Calculated properties

Calculations on CuO6Pb2Te in I4/m (-1% biaxial strain in the (001) plane) with DFT (r2SCAN) yield a lattice strain Δd/d_0 of the (001) planes of 1.489 %.

Calculations on fcc H2V with DFT-PBEsol yield a bulk modulus B of 191 GPa.

Calculations on hexagonal CdSe (+2.4% biaxial strain in the (0001) plane, other dimensions held) with hybrid DFT (HSE06) yield a computed E_g of 1.04 eV. In experiments on unstrained CdSe (P63mc), the band gap is 1.8 eV (0 K).

Calculations on TiNi4Al in F-43m (-2.4% biaxial strain in the (001) plane) with CHGNet 0.3.0 (machine-learned potential) yield an atomic volume of 12.0 A^3/atom.

Calculations on a two-dimensional crystal of hafnium zirconium selenide HfZrSe4 (on the lattice of HfZrS4) with DFT-PBEsol yield a DOS within ~0.2 eV of E_F of 0.159 states/eV per atom.

Calculations on Ga4S2SeTe in P3m1 (+2% uniaxial strain along [1-100]) with PBE+D3(BJ) yield a computed E_g of 0.00 eV.

Calculations on Ga4SSeTe2 in Pm with PBE+D3(BJ) yield an enthalpy of formation of -0.45 eV atom⁻¹.

Calculations on the tantalum niobium carbide TaNbC2 in P-6 (-1.5% biaxial strain in the (0001) plane) with DFT (LDA) yield a DOS within ~0.4 eV of E_F of 0.523 states/eV per atom, a strain energy of 7.574 meV atom⁻¹ and a ⟨σ_∥⟩ (tension positive) of -5.444 GPa.

Calculations on 24R-CSi with optB88-vdW (remark: doubtful: it includes the strain energy of another functional's geometry) yield an enthalpy of formation of -0.31 eV atom⁻¹. As measured, CSi (F-43m) has a formation enthalpy of -73.1 kJ/mol (give or take 0.033, at 298 K).

Calculations on SSeZn2 in P3m1 (+1% uniaxial strain along [11-20]) with DFT-PBEsol yield a unit-cell edge length a of 3.877 Å, a c of 12.72 Å, a mass per unit volume of 4.815 g/cm^3, a mean nearest-neighbour distance of 2.360 Å, a minimum distance from Zn to its nearest neighbors of 2.320 Å and a longest Zn–neighbour distance in the first coordination sphere of 2.446 Å.

With SevenNet-l3i5 (machine-learned potential), we obtain for Y2ScAlO6 in P4/mmm (remark: without LO-TO splitting) a highest phonon wavenumber at q = 0 (without LO–TO splitting) of 792 cm-1.

Calculations on Pb2TiSnO6 in P4mm with GW (G0W0 from PBE) yield a computed E_g of 2.44 eV.

With DFT (LDA), we obtain for MoRuSi in F-43m an atomic volume of 15.6 A^3/atom.

With DFT (LDA), we obtain for klockmannite CuSe (remark: doubtful: it includes the strain energy of another functional's geometry) an enthalpy of formation of -0.08 eV atom⁻¹. As measured, CuSe (P63/mmc) has a formation enthalpy of -39.5 kJ/mol (α, 298.15 K, direct synthesis calorimetry).

Calculations on HgV2S4 in Fd-3m with DFT (r2SCAN) yield a net magnetic moment μ of 0.57 Bohr magnetons per atom.

Calculations on ScNbO4 in P-4m2 (at 20 GPa) with GW (G0W0 from LDA) yield a computed E_g of 3.08 eV. As measured, ScNbO4 (monoclinic wolframite-type, P2/c) at ambient pressure has a band gap of 4.8 eV (powder, UV-vis diffuse reflectance).